DFT results

crystal  space group  system  theory  remark  result  experiment
RuCoNiSi6  P3m1, #156  +3% biaxial strain parallel to (0001)  PET-OMat-S (machine-learned potential)  -  volume 14.2 Å³ per atom  -
AgInSSe  P3m1  -  PBE+D3(BJ)  doubtful: the k-mesh, or the interpolation on it, may be too coarse  density of states within about 0.2 eV of the Fermi level 0.251 states/eV per atom  -
zinc-blende AlP  -  sheared by +3.38% between the [110] and [001] axes  r²SCAN  -  calculated band gap 1.75 eV  unstrained AlP (F-43m): band gap 2.45 eV (300 K, indirect)
Be5Pd  F-43m, #216  -1% biaxial strain parallel to (110)  PET-OMat-S (machine-learned potential)  -  volume 8.8 Å³ per atom  -
Hf2TiMoSi4  Pmmm  at 3 GPa  PBE  -  volume 15.7 Å³ per atom  -
Fe2CoNi  P2/m, #10  -  PBE  -  density 8.406 g/cm³; mean distance to the nearest neighbour 2.496 Å; lattice constant a 4.384 Å; lattice constant b 2.496 Å; lattice constant c 4.417 Å; β of the conventional cell 110.4 °  -
cubic WO3  -  ε = -1.5% along [110], all other strain components zero  PBE  -  lowest optical phonon at the zone centre (negative if imaginary) -291.6 cm⁻¹  -
La4ZnAs4O  P-43m, #215  -1.5% biaxial strain parallel to (001)  SevenNet-l3i5+D3(BJ) (machine-learned potential)  -  energy relative to the unstrained cell 4.189 meV/atom; mean in-plane stress, positive in tension -1.863 GPa  -
TiYAl2O6  P-3m1, #164  sheared by +6.75% between the [1-100] and [0001] axes  PBE  -  mean distance to the nearest neighbour 1.929 Å; shortest distance from Al to its first shell of neighbours 1.859 Å; longest distance from Al to its first shell of neighbours 1.919 Å  -
Nb2CN  Imm2  -  PBEsol  -  volume 10.9 Å³ per atom  -
CdGeO3  R-3c  +1% biaxial strain in the (0001) plane  MACE-MPA-0 (machine-learned potential)  -  energy relative to the unstrained cell 2.704 meV/atom; mean in-plane stress, positive in tension 3.949 GPa  -
Tl2InScF6  Fm-3m, #225  -  PBEsol  -  lattice constant a 9.050 Å; density 6.116 g/cm³; mean distance to the nearest neighbour 2.301 Å  -
In2GaBi3  P3m1, #156  -  SCAN  doubtful: it includes the strain energy of another functional's geometry  formation energy -0.03 eV per atom  -
AgScO2  P4/mmm  -  PBE+D3(BJ)  -  lowest optical phonon at the zone centre (negative if imaginary) -306.9 cm⁻¹  -
Ti2Si3C5  R3m, #160  -1.2% biaxial strain parallel to (0001)  r²SCAN  -  volume 11.2 Å³ per atom  -
Bi4S3Te3  -  sheet, uniaxial ΔL/L0 = +3% along the in-plane direction orthogonal to a shortest lattice vector  LDA  -  hole mass (harmonic mean over directions) 0.635 m_e  -
Re2OsB2  P4/mbm, #127  -  r2SCAN+rVV10  doubtful: it includes the strain energy of another functional's geometry  formation energy -0.06 eV per atom  -
Ru  Fm-3m, #225  under an applied pressure of 4 GPa  EAM (force field)  -  shear modulus (Hill average) 194.8 GPa; Young's modulus (Hill average) 419.0 GPa; enthalpy relative to the hcp structure 169.7 meV/atom  Ru (P63/mmc) at ambient pressure: shear modulus 172 GPa, Young's modulus 430 GPa
ScBi2FeO6  R3, #146  -  r2SCAN+rVV10  doubtful: it includes the strain energy of another functional's geometry  formation energy -2.08 eV per atom  -
In4O4SSe  Pmmm, #47  +1% biaxial strain parallel to (001)  PBEsol  doubtful  density of states within about 0.2 eV of the Fermi level 0.027 states/eV per atom  -
rock-salt LiCl  Fm-3m  -  PBE  -  volume 17.1 Å³ per atom  volume 17.00 Å³/atom (diffraction)
CoPt4Ni3  P4mm, #99  -  r²SCAN  -  net magnetic moment 0.73 μB per atom  -
Ag2Au  P6_3/mmc, #194  under an applied pressure of 6 GPa  r²SCAN  -  density of states within about 0.2 eV of the Fermi level 0.241 states/eV per atom  -
Sc2InAl2N5  I4/mmm, #139  -2% strain applied along the [001] axis  PBEsol  -  hole mass (harmonic mean over directions) 0.339 m_e; energy relative to the unstrained cell 4.218 meV/atom; uniaxial stress, positive in tension -6.517 GPa  -
Ta4WS10  -  sheet  r2SCAN+SOC  -  density of states within about 0.2 eV of the Fermi level 0.456 states/eV per atom  -
MgLaYO4  I4mm, #107  -  GW (G0W0@PBE)  -  calculated band gap 4.24 eV  -
AsSbSTe2  -  sheet, both in-plane lattice constants changed by +3.2%  RPBE  doubtful  ionization potential 5.75 eV  -
MnNiTi2O6  R3, #146  sheared by +1.12% between the [11-20] and [0001] axes  PBE  -  net magnetic moment 0.30 μB per atom  -
GeSSe  P3m1, #156  -  PET-OMat-S+D3(BJ) (machine-learned potential)  -  elastic constant C44 8.15 GPa  -
Ta2NbWAl12  Pmmm, #47  under an applied pressure of 20 GPa  optB88-vdW  -  calculated band gap 0.00 eV  -
rutile NiF2  P42/mnm  -  PBEsol  -  volume 10.9 Å³ per atom  volume 11.11 Å³/atom (diffraction)
FeCo6Pt7  P4/mmm  at 2.5 GPa  PBE  -  lattice constant a 2.691 Å; lattice constant c 26.02 Å; density 15.64 g/cm³; mean distance to the nearest neighbour 2.658 Å; shortest distance from Pt to its first shell of neighbours 2.654 Å; longest distance from Pt to its first shell of neighbours 2.691 Å  -